First-principles data

We ran rVV10 on Ne in Fm-3m (remark: doubtful: two programs disagree under rVV10) and found that its mean atomic volume is 18.1 Å^3/atom.

We ran HSE06 hybrid DFT on KRb5Cu2Br4 in C2/m and found that its mean atomic volume is 43.0 Å^3/atom.

When Be₄FeGe in F4̄3m, no. 216 is calculated with AM05, the mean atomic volume is 8.7 Å^3/atom.

We ran DFT (PBEsol) on Sc₅Pt₄Mg in P4/mmm, no. 123 and found that its mean atomic volume is 18.1 Å^3/atom.

When B1 neptunium monotelluride is calculated with DFT-LDA, the mean atomic volume is 27.4 Å^3/atom.

When W5Mo7 in P2/m is calculated with DFT (PBEsol), the mean atomic volume is 15.5 Å^3/atom.

When MgTiGa₂ in P4/mmm, no. 123 is calculated with PET-MAD-S 1.6 (machine-learned potential), the mean atomic volume is 16.3 Å^3/atom.

When Sc₆WO₁₂ in R3̄, no. 148 ([11̄00] axis strained uniaxially by -1%) is calculated with MACE-MPA-0 (machine-learned potential), the mean atomic volume is 11.7 Å^3/atom. Experiment gives unstrained Sc6WO12 (R-3) a volume of 11.66 Å³/atom (diffraction).

When Ti₃Fe₄Ga in P4/mmm, no. 123 is calculated with TM, the mean atomic volume is 12.3 Å^3/atom.

We ran r2SCAN meta-GGA on Rb₂KNb₃O₉ in P3m1, no. 156 (under an applied pressure of 3 GPa) and found that its mean atomic volume is 13.1 Å^3/atom.

We ran HSE06 hybrid DFT on HfGeW₂Si₂ in Amm2, no. 38 and found that its mean atomic volume is 15.4 Å^3/atom.

We ran r2SCAN meta-GGA on Rh₈Cu in I4/mmm, no. 139 and found that its mean atomic volume is 13.6 Å^3/atom.